DFT results

When wurtzite BAs is calculated with GGA-PBEsol, the volume is 13.6 Å³/atom. Measurements on BAs (F-43m) find a volume of 13.63 Å³/atom (diffraction).
When B2 MgY is calculated with LDA, the volume is 25.9 Å³/atom. In experiments on MgY (Pm-3m), the volume is 27.37 Å³/atom (diffraction).
When SrGeTeS6 (P312, #149) is calculated with GGA-PBE, the formation energy is -0.35 eV/atom.
When Li2AgP (P63/mmc, #194) is calculated with SCAN, the density of states within about 0.4 eV of the Fermi level is 0.053 states/eV per atom.
We ran LDA on a sheet of Mo4SeS3Te4 (remark: doubtful) and found that its electron affinity is 4.82 eV.
We ran GGA-PBE on AgCuAl2O4 (P-6m2) and found that its calculated widest gap near the Fermi level is 1.017 eV and its calculated gap between filled and empty levels is 1.017 eV.
When WN2(11-20) surface (P-6m2, #187) (4.3 Å thin film) is calculated with GGA-PBEsol, the calculated band gap is 0.00 eV.
We ran WC on niobium-site hafnium (Hf(Nb)) in NbP (I41md, #109) (substituted fraction x = 1/18) (remark: doubtful: it includes the strain energy of another functional's geometry) and found that its substitution energy is -0.14 eV.
We ran r²SCAN on neutral antisite silicon on the palladium sublattice (Si(Pd)) in orthorhombic PdSi (supercell size: 32 atoms) and found that its density of states within about 0.4 eV of the Fermi level is 0.305 states/eV per atom.
When vanadium-site bismuth (Bi(V)) (site 2 of 2) in TiV3O8 (C2/m, #12) (substituted fraction x = 1/9) is calculated with HSE03, the net spin moment of the cell is 7 μB and the largest spin moment on one atom is 0.816 μB.
We ran HSE06@PBE on Li2PdO2 (Immm, #71) and found that its calculated smallest direct gap is 3.566 eV.
When a sheet of Fe2P2S3Se3 (Cm) (1 layer) is calculated with rVV10, the calculated band gap is 0.00 eV.
When tungsten-site vanadium (site 1 of 2) in MgZnW2O8 (P2, #3) (substituted fraction x = 1/8) is calculated with GGA-PBE, the lattice constant a is 4.722 Å, the lattice constant b is 5.783 Å, the lattice constant c is 4.954 Å, the mean distance from the doped site to its 6 nearest neighbours is 1.943 Å and the change in volume per atom is -0.641 %.
When AgNiSn2(10-10) surface (P-3m1, #164) (10.8 Å thin film) is calculated with GGA-PBE, the surface energy is 0.79 J/m2.
When α-cristobalite SiO2(100) surface (P43212, #96) (10.1 Å thin film) is calculated with GGA-PBE, the calculated band gap is 2.41 eV. As measured, bulk SiO2 (P3221) has an optical gap of 9.65 eV (low-loss EELS onset).
We ran GGA-PBEsol on neutral interstitial boron (B(i)) in WMoN2 (P63/mmc, #194) (32-atom host supercell, chemical potentials taken from the elemental phases) and found that its formation energy is 4.24 eV.
We ran GGA-PBE on CoAsP(100) surface (P21, #4) (15.6 Å thin film) and found that its work function is 4.97 eV.
When Sc5InN6 (C2/m, #12) is calculated with BLYP, the calculated smallest direct gap is 0.638 eV.
When Cl substituting for S in WMo3STe7 (Pm) (1 in 4) is calculated with PET-OMAD-S (machine-learned potential) (remark: doubtful: it includes the strain energy of another functional's geometry), the substitution energy is 0.48 eV.
We ran PBE+rVV10L+U on Zn2SeTe (P2, #3) and found that its hole mass (harmonic mean over directions) is 0.155 m_e.
We ran r²SCAN on Li2GaPTe(110) surface (P4/mmm, #123) (5.1 Å thin film) and found that its density of states within about 0.2 eV of the Fermi level is 0.511 states/eV per atom.
When a neutral platinum vacancy (V(Pt)) (4-fold site) in CoPt3O6 (Cmmm, #65) (supercell size: 30 atoms) is calculated with GGA-PBEsol (remark: not the ground state; doubtful: the moment doesn't fit the electron count, so bands are partly filled on this k-mesh), the net spin moment of the cell is 10.25 μB and the largest spin moment on one atom is 2.663 μB.
When a neutral magnesium vacancy (V(Mg)) (site 2 of 2) in Mg2CdZnO4 (P3m1, #156) (supercell size: 32 atoms) is calculated with PW91, the calculated widest gap near the Fermi level is 0.978 eV and the calculated gap between filled and empty levels is 0.000 eV.
When the (100) surface of ZrGa3 (I4/mmm) (5.8 Å film) is calculated with vdW-DF-cx, the work function is 4.21 eV.
When ZnCd3S4 (P-43m, #215) is calculated with GGA-PBEsol, the calculated band gap is 1.21 eV.
When monoclinic InGaO3(100) surface (19.1 Å thin film) is calculated with GGA-PBEsol, the mean distance to the nearest neighbour is 1.907 Å, the distance between the film's outermost nuclei is 17.02 Å and the shortest distance between two atoms is 1.822 Å.
We ran r2SCAN+D3(BJ)-ATM on HfZrTi4N6 (P-1) and found that its density of states within about 0.4 eV of the Fermi level is 0.377 states/eV per atom.
We ran PW91 on the (10-10) surface of Ge3Si (P63mc) (13.9 Å film, hydrogen-capped) and found that its ionization energy is 4.43 eV.
We ran rev-vdW-DF2 on SnPS3 (R-3, #148) and found that its calculated band gap is 1.45 eV.
When body-centered tetragonal Sn(110) surface (I4/mmm, #139) (5.0 Å thin film) is calculated with GGA-PBE, the density of states within about 0.2 eV of the Fermi level is 0.426 states/eV per atom.
When Ag2Ti2SiGe(100) surface (Pmn21, #31) (3.8 Å thin film) is calculated with r²SCAN, the work function is 4.04 eV.
We ran GGA-PBEsol on zirconium-site niobium (Nb(Zr)) in ZrNi4Zn (F-43m, #216) (substituted fraction x = 1/4) and found that its density of states within about 0.4 eV of the Fermi level is 0.728 states/eV per atom.